formula & space group & case & measured & method & remark & result \\
\hline
orthorhombic PtCoSi$_2$ & Pmc2$_1$ & +0.75% equibiaxial strain in (001) & - & PBEsol & - & lattice parameter a 3.398 Å; b-axis length 5.951 Å; unit cell dimension c 5.243 Å; D$_{calc}$ 9.715 g/cm^3; mean nearest-neighbor separation 2.302 Å; min. Si–1NN distance 2.271 Å \\
trigonal NbPBr & P3m1 & cell parameters taken from NbAsBr & - & LDA & - & DOS within ~0.2 eV of E$_F$ 1.026 states/eV per atom; average Fermi velocity 2.519 10⁵ m/s \\
hexagonal-diamond Ge & P63/mmc & - & Ge (Fd-3m): volume 22.64 Å³/atom (298 K, diffraction) & PET-OMAD-S (machine-learned potential) & - & average volume per atom 22.8 Å3/atom \\
TaNbC & P3m1 & +1% uniaxial strain along [1-100] & - & PBEsol & - & average volume per atom 13.8 Å3/atom \\
Cs3YBr6 & Fm-3m & - & - & MS2 & - & electron effective mass m* 0.43 m_e \\
trigonal Sc$_3$Ge$_2$Cl & P-3m1 & - & - & rSCAN & doubtful: it includes the strain energy of another functional's geometry & formation energy from the elements -1.10 eV per atom \\
rhombohedral GeSi$_4$ & R3m & uniaxial strain ∥ [11-20]: -1.5% & - & PBEsol & - & average volume per atom 20.3 Å3/atom \\
rhombohedral TiZrPb$_2$O$_6$ & R3m & +1% equibiaxial strain in (0001) & - & PBE & - & m$_h$* (harmonic average over directions) 0.713 m_e; strain energy E$_s$ 2.280 meV/atom; average in-plane stress (σ$_{xx}$ + σ$_{yy}$)/2 (tensile > 0) 2.604 GPa \\
tetragonal Ge$_3$S$_2$Te & I4/mmm & - & - & MACE-MPA-0 (machine-learned potential) & - & average volume per atom 22.8 Å3/atom \\
orthorhombic Cu$_2$SrO$_3$ & Cmmm & at p = 1.5 GPa & - & r²SCAN & - & DOS within ~0.2 eV of E$_F$ 0.302 states/eV per atom \\
WMoSe4 & - & sheet, +1% biaxial strain in its plane & - & PBE+SOC & - & conduction band minimum below the vacuum level 3.96 eV \\
tetragonal ThSb$_2$ & P4/nmm & cell parameters taken from ThBi$_2$ & - & PBEsol & - & DOS within ~0.2 eV of E$_F$ 0.438 states/eV per atom \\
α-Ti & P63/mmc & +2.25% uniaxial strain along [0001] & unstrained Ti (P63/mmc): volume 17.64 Å³/atom (diffraction) & PBE & - & average volume per atom 17.5 Å3/atom \\
tetragonal PbCa$_2$P$_2$ & P-4m2 & - & - & MACE-MPA-0 (machine-learned potential) & - & formation energy from the elements -0.69 eV per atom \\
trigonal GeSi$_5$ & P3m1 & at p = 3 GPa & - & PET-MAD-S 1.6 (machine-learned potential) & without LO-TO splitting & highest phonon wavenumber at q = 0 (without LO–TO splitting) 521 cm⁻¹ \\
SiC & P63/mmc & at 10 GPa & - & non-SCC DFTB (tight binding) & - & ΔH relative to the zinc blende (B3) phase 1191 meV/atom \\